Computed values

TlBO3 (P6_322) by HSE06 => calculated energy gap 2.01 eV
AgBe71 (P-62m) by r2SCAN => density 2.13 g/cc, energy above the convex hull of competing phases 16 meV/atom, cohesive energy (E_coh) 3.77 eV atom⁻¹, density of states at the Fermi energy 0.07 per eV per atom
PrNiAs2 (P42/mmc) by PBEsol => heat of formation -0.91 eV atom⁻¹
SrCaZnF6 (Cmcm) by r2SCAN+U, scaled to measurement => r2SCAN+U-derived photon energy of Mn(II) emission 2.09 eV
GaAs (dopant: Be, doping density: 10^18.5/cm³, growth: 900 °C at anion share 0.56) by VASP (PBEsol with hybrid band edges) => log₁₀ of the valence-band hole concentration in cm⁻³ 18.50, acceptor ionization energy 0.0202 eV, log10 of the solubility limit in cm⁻³ 20.31, supersaturation Δμ -0.823 eV
ScThAsTe2(130) (Cmcm) by r2SCAN (remark: on (130), nearest to As and Th) => dissociative adsorption barrier of gas-phase H2 (r2SCAN) 0.61 eV, r2SCAN H2* dissociation barrier 0.79 eV, H2 dissociation TS energy (r2SCAN) 0.61 eV, E_ads(dissociated H2, adjacent fragments, r2SCAN) 0.61 eV
ZrCu4Al8 (I4/mmm) by BEEF-vdW => net magnetic moment μ 0.00 μ_B/atom
lithium zinc chloride (Li2ZnCl4) (I-42m), start: r²SCAN by G0W0@r2SCAN => minimum over k of Ec(k) − Ev(k) in r2SCAN-based G0W0 8.21 eV, lowest direct bandgap relative to the fundamental bandgap (one-shot GW from r2SCAN) 0.00 eV
K2NiF4-type Ba2ZrO4, native oxygen interstitial (O_i) by r2SCAN => Eb of one added O atom -0.36 eV, relaxation volume of one O interstitial 9.3 Å3, change in total cell magnetisation on addition of one oxygen atom 0.00 μ_B
CsFe2P2 (I4/mmm) by PBE => volume per atom 20.8 Å3/atom
strontium zincate (SrZnO2) (Pnma) by r2SCAN => volume per atom 13.8 Å3/atom; vs experiment: volume 13.90 Å³/atom (diffraction)
K3TlI4 (Pm-3m) by the study of doping limits (r2SCAN+rVV10, against HSE06's band edges) => p-type dopability limit above the valence band edge -1.13 eV, n-type doping limit below the CBM 1.22 eV
PaIr3B2 (P6/mmm) by PBEsol => density 17.28 g/cc, density of states at the Fermi energy 0.54 per eV per atom
PbZn4Sn3O12 (R3) by r2SCAN+rVV10 => heat of formation -1.68 eV atom⁻¹
LaCoAl4 (Pmma) by r2SCAN => calculated energy gap 0.00 eV
Si(BO3)Cl (Cc) by G0W0@r2SCAN => calculated G0W0 band gap 9.88 eV
RbBaH3 (P4/nmm) by r2SCAN => heat of formation -0.46 eV atom⁻¹
ThNb6Sn6 (P6/mmm) by r2SCAN => density 8.90 g/cc, energy above the convex hull of competing phases -64 meV/atom, cohesive energy (E_coh) 5.28 eV atom⁻¹, density of states at the Fermi energy 0.35 per eV per atom
CoIrP (P4/nmm) by r2SCAN => volume per atom 12.8 Å3/atom
BaHfN2 (P4/nmm) by r2SCAN => net magnetic moment μ 0.00 μ_B/atom
ordered K0.5Li0.5Ir2B2 (P4/mmm) by PBE => heat of formation -0.29 eV atom⁻¹
BaSrCuSi(001) (Pmmn) by r2SCAN => electron work function 2.32 eV
KNdTi2O6 (P2/m) by r2SCAN => volume per atom 15.2 Å3/atom
Si: the Si(001) surface with 1 N, 1 O and 1 Si added, structure 775efa by our DFT code (PBEsol) => relative energy (starting structure = 0) -0.96 eV